[PBE] trigonal tungsten mononitride (WN) (P3m1, no. 156), oxygen on the nitrogen site (O_N), 1-in-18 doping, with +1.2% equibiaxial strain parallel to (0001): length of lattice vector a = 2.906 Å, lattice parameter c = 2.919 Å, mean distance between the dopant and its 6 nearest neighbours = 2.346 Å, relative change in volume per atom = 1.480 %
[PBEsol] monoclinic zinc gallium telluride (ZnGa₂Te₄) (C2, no. 5): length of lattice vector a = 8.388 Å, lattice parameter b = 11.77 Å, lattice parameter c = 5.937 Å, volumetric mass density = 5.730 g/cm³, average distance from each atom to its closest neighbor = 2.635 Å, average distance between Ga and its 4 nearest neighbours = 2.636 Å; vs experimental value: ZnGa2Te4 (defect chalcopyrite (uncertain)): density = 5.67 g/cm³
[PBEsol] CoNiSi4 (P4/mmm), Al substituting for Si, under -1% of biaxial strain in the (001) plane, 1 in 16: length of lattice vector a = 3.733 Å, lattice parameter c = 5.435 Å, mean distance between the dopant and its 4 nearest neighbours = 2.353 Å, relative change in volume per atom = 0.673 %
[PBEsol] trigonal Al2 C4 Nb3 Ti3 (P3m1, no. 156), mercury on the aluminum site (Hg_Al) (next to 6 Al and 6 Nb), doped with 12.5% mercury: length of lattice vector a = 3.099 Å, lattice parameter c = 18.67 Å, mean distance between the dopant and its 12 nearest neighbours = 3.010 Å, relative change in volume per atom = 0.803 %
[PBE] W2B (I4/mcm), under -2% of biaxial strain in the (001) plane: length of lattice vector a = 5.470 Å, lattice parameter c = 4.881 Å; vs experimental value: unstrained W2B (I4/mcm): a = 5.564, c = 4.74 Å (tabulated value quoted from Samsonov et al.)
[PBE] ε-Ag₃Sn: length of lattice vector a = 4.898 Å, lattice parameter b = 6.059 Å, lattice parameter c = 5.234 Å, volumetric mass density = 9.457 g/cm³, average distance from each atom to its closest neighbor = 2.981 Å, shortest nearest-neighbor distance = 2.973 Å; vs experimental value: a = 2.99, c = 4.81 Å (on the paper's own axes), density = 9.93 g/cm³ (Cu3Ti type (oP8))
[PBE] palladium selenite (PdSeO₃), freestanding sheet: length of lattice vector a = 4.066 Å, lattice parameter b = 6.620 Å, geometric thickness (center to center of the outermost atoms) = 3.922 Å
[PBEsol] hexagonal Se4 Ti3 (P6₃/m, no. 176), tellurium on the selenium site (Te_Se) (4-fold site), 1 out of 16: length of lattice vector a = 9.833 Å, lattice parameter c = 3.511 Å, mean distance between the dopant and its 4 nearest neighbours = 2.724 Å, relative change in volume per atom = 1.132 %
[PBEsol] trigonal Ge1 Si1 (P3m1, no. 156), aluminum on the silicon site (Al_Si) (site 3 of 8), 1 out of 24: length of lattice vector a = 3.922 Å, lattice parameter c = 25.83 Å, mean distance between the dopant and its 4 nearest neighbours = 2.456 Å, relative change in volume per atom = 0.447 %
[PBE] HfTiSi2 (Pmc21), Ag substituting for Ti, 1 in 8: length of lattice vector a = 3.718 Å, lattice parameter b = 5.153 Å, lattice parameter c = 6.810 Å, mean distance between the dopant and its 7 nearest neighbours = 2.779 Å, relative change in volume per atom = 1.010 %
[rev-vdW-DF2] 2H-tungsten disulfide: length of lattice vector a = 3.170 Å, lattice parameter c = 12.40 Å, volumetric mass density = 7.631 g/cm³, average distance from each atom to its closest neighbor = 2.416 Å, average layer spacing d_avg = 6.200 Å; vs experimental value: a = 3.18 Å (tungstenite), density = 7.7325 g/cm³ (tungstenite, X-ray)
[PBE] α-silicon nitride (P31c, no. 159), germanium on the silicon site (Ge_Si) (site 2 of 2), 1 out of 12: length of lattice vector a = 7.857 Å, lattice parameter c = 5.685 Å, mean distance between the dopant and its 4 nearest neighbours = 1.836 Å, relative change in volume per atom = 1.571 %